Within optB88-vdW, Cs2Mn3S4 (space group Ibam) (remark: not the ground state) is found to have a largest on-site spin moment of 4.573 Bohr magnetons.
Ag substituting for Li in LiCa2Mg (space group Fm-3m) (1 in 8) was studied in DFT-r2SCAN, where its density of electronic states g(E) within roughly 0.4 eV on either side of the Fermi level equals 0.835 states/eV per atom.
Within DFT-PBE, Sc2Pt (space group Pnma) is found to have a lattice parameter along the a axis of 6.618 Å, a lattice parameter b of 4.516 Å, a lattice parameter c of 8.250 Å, a D_calc of 7.678 g/cm³, an average nearest-neighbor distance of 2.700 Å and a shortest interatomic distance of 2.699 Å. Measurements on Sc2Pt (Pnma) find a = 6.592, b = 4.491, c = 8.206 Å (diffraction, on the paper's own axes).
A (100)-oriented surface of ZrO2 (space group P4_2/nmc) (9.0 Å slab) was studied in DFT-r2SCAN, where its E_vac − E_CBM equals 1.85 eV. In experiments on ZrO2 (phase not stated), the electron affinity is 2.07 eV.
The (010) surface of PtPdGeSi (space group Pmc21) (6.1 Å film) was studied in DFT-PBEsol, where its average nearest-neighbor distance equals 2.422 Å, its film thickness measured between the outermost atomic centers equals 4.807 Å and its shortest interatomic distance equals 2.367 Å.
Within DFT-PBEsol, a (001)-oriented surface of tetragonal GeO2 (5.8 Å slab) is found to have an IP of 8.15 eV.
The (110) surface of Ca4ZnO5 (space group I4/m) (21.1 Å film) was studied in HSE06@PBE, where its calculated electronic band gap equals 3.69 eV.
Within DFT-PBEsol, a (11-20)-oriented surface of ZnSiSb2 (space group R3m) (8.6 Å slab) is found to have an IP of 4.52 eV.
Li incorporated on the Mg sublattice (Li_Mg) (4-fold site) in Mg2AlN2I (space group I-4m2) (substitution level 1/10) was studied in DFT-HSE06, where its calculated largest spacing between adjacent energy levels near the Fermi level equals 2.720 eV, its calculated energy gap between occupied and unoccupied states equals 0.211 eV, its total magnetic moment per cell equals 0.997 Bohr magnetons and its largest on-site spin moment equals 0.158 Bohr magnetons.
A (001)-oriented surface of tetragonal scheelite BiVO4 (space group I4_1/a) (11.6 Å slab) was studied in DFT-PBEsol, where its E_vac − E_CBM equals 5.09 eV.
In3GaP4 (space group P-43m) was studied in DFT-PBEsol, where its V/N equals 24.0 Å³ per atom.
monoclinic Cr3Se4 was studied in RPBE, where its calculated electronic band gap equals 0.00 eV.